Computed values

Sr2OBr2 (space group Cmmm) by PBEsol -> mean atomic volume 26 Å^3/atom
L12 Ni3Fe (space group Pm-3m) by MACE-MPA-0 (machine-learned potential) -> mean atomic volume 11 Å^3/atom; vs expt.: volume = 11.14 Å³/atom (diffraction)
NiAg (space group R-3m), +2% biaxial strain in the (11-20) plane by EAM (force field) -> mean atomic volume 15 Å^3/atom
Fe<sub>2</sub>Ni (space group Cmme) by EAM (force field) -> mean atomic volume 12 Å^3/atom
AlIn<sub>3</sub>N<sub>2</sub>As<sub>2</sub> (space group Pm) by PBE -> mean atomic volume 20 Å^3/atom
SnCSi6 (space group P-42m), -0.5% biaxial strain in the (001) plane by PBE -> mean atomic volume 19 Å^3/atom
TaSbO<sub>5</sub> (space group I4mm) by PET-OMAD-S (machine-learned potential) -> mean atomic volume 18 Å^3/atom
Na3As-type Rb<sub>3</sub>As, ε<sub>biax</sub> = +2% in the (0001) plane by r2SCAN -> mean atomic volume 44 Å^3/atom
Si3Sb4 (space group Fd-3m) by MS2 -> mean atomic volume 25 Å^3/atom
BaCaHfTiO<sub>6</sub> (space group I-4), ε<sub>biax</sub> = -4.5% in the (001) plane by LDA -> mean atomic volume 12 Å^3/atom
Fe<sub>2</sub>IrB<sub>2</sub> (space group Pnnm) by PBE -> mean atomic volume 10 Å^3/atom
InS (space group P-6m2), -1.5% biaxial strain in the (0001) plane by PET-MAD-S 1.6+D3(BJ) (machine-learned potential) -> mean atomic volume 26 Å^3/atom; vs expt.: unstrained InS (Pnnm): volume = 23.29 Å³/atom (diffraction)
B<sub>4</sub>NPAs<sub>2</sub> (space group Pmm2) by PBE+D3(BJ) -> mean atomic volume 15 Å^3/atom
IrCuAl<sub>2</sub> (space group P4/mmm), at 8 GPa by PBEsol -> mean atomic volume 13 Å^3/atom
ordered Cd<sub>0.5</sub>Zn<sub>0.5</sub>Se (space group P3m1) by PBEsol -> mean atomic volume 25 Å^3/atom
In<sub>3</sub>GaAl<sub>2</sub>N<sub>6</sub> (space group P3m1), uniaxially strained by -3% along [0001] by PBEsol -> mean atomic volume 13 Å^3/atom
Ti<sub>5</sub>MoIr<sub>6</sub> (space group Pm) by PET-OMAD-S (machine-learned potential) -> mean atomic volume 15 Å^3/atom
ordered InP<sub>0.5</sub>As<sub>0.5</sub> (space group P-4m2) by RPBE -> mean atomic volume 29 Å^3/atom
Sn<sub>3</sub>Si<sub>2</sub>GeS<sub>12</sub> (space group P2), at 2.5 GPa by PBE -> mean atomic volume 24 Å^3/atom
Fe<sub>7</sub>Ni (space group Im-3m), ε<sub>biax</sub> = +1.6% in the (111) plane by PBE -> mean atomic volume 12 Å^3/atom
In4GaSb5 (space group R3m), at 6 GPa by PBE -> mean atomic volume 31 Å^3/atom
CuAuBrI (space group Pmm2) by PET-OMAD-S (machine-learned potential) -> mean atomic volume 27 Å^3/atom
NbSnO4 (space group Cmmm), at 6 GPa by SevenNet-0 (machine-learned potential) -> mean atomic volume 12 Å^3/atom
Ca2PH (space group P3m1) by vdW-DF-cx -> mean atomic volume 24 Å^3/atom
ordered W<sub>0.25</sub>Mo<sub>0.75</sub>O<sub>2</sub> (space group P-6m2) by rev-vdW-DF2 -> mean atomic volume 11 Å^3/atom
NiAs-type CrSb by PBE -> mean atomic volume 20 Å^3/atom; vs expt.: volume = 19.88 Å³/atom (diffraction)
VTaC<sub>2</sub> (space group R-3m), uniaxially strained by +1.5% along [0001] by PBEsol -> mean atomic volume 10 Å^3/atom
CuPt-ordered InAs<sub>0.5</sub>Sb<sub>0.5</sub> by PET-OMAD-S (machine-learned potential) -> mean atomic volume 31 Å^3/atom
MnTe (space group P6<sub>3</sub>/mmc), at 1 GPa by PBEsol -> mean atomic volume 21 Å^3/atom; vs expt.: MnTe (P63/mmc) at ambient pressure: volume = 24.89 Å³/atom (diffraction)
AgAl<sub>4</sub> (space group P-6m2) by LDA -> mean atomic volume 16 Å^3/atom
TaPbS<sub>2</sub> (space group P6<sub>3</sub>/mmc) by r2SCAN -> mean atomic volume 22 Å^3/atom
BaSrTi2O6 (space group Pmm2), +1.6% uniaxial strain along [001] by PET-MAD-S 1.6 (machine-learned potential) -> mean atomic volume 13 Å^3/atom